DFT results

| compound | symmetry | expt. | method | result |
|---|---|---|---|---|
| HfTa5 | Cmmm | - | r2SCAN | field gradient Vzz (Hf) 6.06 ×10²¹ V/m²; field gradient's asymmetry (Hf) 0.34; quadrupole coupling size (Hf) 494 MHz; highest NQR line (Hf) 105 MHz |
| Mg2V3O8 | P63mc | - | r²SCAN+U | electron density of states mass 7.9 m_e; effective density of conduction states at 300 K 5.6e+20 per cm³; distance to the next conduction band of its spin 0.00 eV; distance to the conduction bottom of the other spin 0.63 eV; hole mass 14 m_e; hole density of states mass 15 m_e |
| Y3Rh3InSn2 | Amm2 | - | r2SCAN | elastic constant (C11) 124 GPa; elastic constant (C12) 98.3 GPa; elastic constant (C13) 98.5 GPa; elastic constant (C22) 153 GPa; elastic constant (C23) 90.7 GPa; elastic constant (C33) 158 GPa |
| La6As2PS3 | C2/m | - | r²SCAN+rVV10 | electrons per atom (filled shells, La 5d) 2.0; electrons per atom (filled shells, La 4f) 0.2; band centre from the Fermi level (filled shells, La 4f) -2.41 eV; electrons per atom (filled shells, As 4s) 1.4; band centre from the Fermi level (filled shells, As 4s) -10.49 eV; electrons per atom (filled shells, As 4p) 3.7 |
| In2VO5 | Pna21 | - | r²SCAN+U | other spins edge below the valence band top 1.86 eV; other spins edge above the conduction band bottom 0.14 eV |
| C10H8Cl2N2S2Si | P-1 | - | r²SCAN+rVV10 shifted to the HSE06 gap | onset of direct absorption at 1 per μm 3.51 eV; calculated onset above band gap 0.04 eV; onset of direct absorption at 10 per μm 3.89 eV; direct absorption at 589 nm 0.00 per μm; efficiency of an ideal solar cell 0.5 μm thick by direct absorption 1.2 % |
| PdCu6 | R-3m | - | r2SCAN | mean Bader charge (Pd) -0.40 e; mean Bader charge (Cu) 0.07 e |
| Y2Ni15Ga2 | R-3m | - | r2SCAN | nearest neighbours (Ni–Ni) 2.38 Å; nearest neighbours (Ni–Ga) 2.51 Å; nearest neighbours (Y–Ni) 2.92 Å |
| Mn3SnO8 | R-3m | - | r²SCAN+U | largest spin moment within a sphere 2.69 μB |
| Pt5PbSi | P4/mmm | - | r2SCAN | formation energy -0.42 eV per atom |
| Sc4P2Se | R-3m | - | r2SCAN | mean Bader charge (Sc) 1.35 e; mean Bader charge (P) -1.99 e; mean Bader charge (Se) -1.40 e |
| CaPS4 | P-1 | - | r2SCAN | r2SCAN gap without the coupling 2.68 eV |
| LiSrSb | Pnma | volume 27.29 Å³/atom (diffraction) | r²SCAN+rVV10 | volume 27.1 Å³ per atom |
| Ce6US12 | R-3 | - | r²SCAN+rVV10 | electrons per atom (filled shells, Ce 5d) 1.8; electrons per atom (filled shells, Ce 4f) 1.1; band centre from the Fermi level (filled shells, Ce 4f) -0.51 eV; electrons per atom (filled shells, U 6d) 2.6; electrons per atom (filled shells, U 5f) 2.8; band centre from the Fermi level (filled shells, U 5f) -1.65 eV |
| NpOBr | R-3m | - | r²SCAN+rVV10 | electron density of states mass 3.6 m_e; effective density of conduction states at 300 K 1.7e+20 per cm³; distance to the next conduction band of its spin 0.30 eV; hole mass 9.9 m_e; hole density of states mass 9.2 m_e; effective density of valence states at 300 K 7e+20 per cm³ |
| NiAuSe2 | P21/m | - | r2SCAN | formation energy -0.23 eV per atom |